DFT results

- LaMg2 intermetallic [#227], with the lattice vectors of LaAl2: DFT (PBE) calculated band gap 0.00 eV; vs experiment: unstrained LaMg2 (C15, Fd-3m): band gap 0 eV (a metal, no gap)
- ordered Sc0.8In0.2N [#12]: DFT (PBEsol) formation energy -1.60 eV/atom
- GeSiO4 [Cmmm], +1% biaxial strain in the (001) plane: DFT (PBEsol) volume 8.7 Å³/atom
- CaSrTi2O6 (calcium strontium titanium oxide) [#99]: DFT (PBEsol) (remark: doubtful: it includes the strain energy of another functional's geometry) formation energy -3.19 eV/atom
- ordered Ge0.75Si0.25O2 [#5], (010) in-plane biaxial strain of -1.6%: PET-MAD-S 1.6+D3(BJ) (machine-learned potential) volume 13.7 Å³/atom
- fct PtFe, external pressure of 6 GPa: DFT (PBE) density of states within about 0.4 eV of the Fermi level 1.039 states/eV per atom, largest spin moment on one atom 2.826 μB; vs experiment: PtFe (P4/mmm): ordered moment 2.8 μB (for Fe, by neutron diffraction, on a bulk sample)
- AgSnN [P63mc]: SCAN density of states within about 0.2 eV of the Fermi level 0.030 states/eV per atom
- CoCuSi2 (cobalt copper silicide) [#26], +2% biaxial (001) strain at constant perpendicular cell length: DFT (PBEsol) mean distance to the nearest neighbour 2.296 Å, shortest distance from Si to its first shell of neighbours 2.259 Å, longest distance from Si to its first shell of neighbours 2.674 Å
- HfO2 [P42/nmc], +3% shear strain between [001] and [100]: HSE06@PBE calculated smallest direct gap 6.613 eV; vs experiment: unstrained HfO2 (phase not stated): smallest direct gap 5.9 eV
- WZrS2Te2 [#187]: optB88-vdW volume 23.4 Å³/atom
- PbGeO3 [Cm], +1% uniaxial strain along [100]: DFT-LDA energy relative to the unstrained cell 0.032 meV/atom, uniaxial stress, positive in tension 0.436 GPa
- In4AsN3 [#215], +0.75% strain applied along the [111] axis: GFN1-xTB (tight binding) energy relative to the unstrained cell 0.149 meV/atom, uniaxial stress, positive in tension 0.326 GPa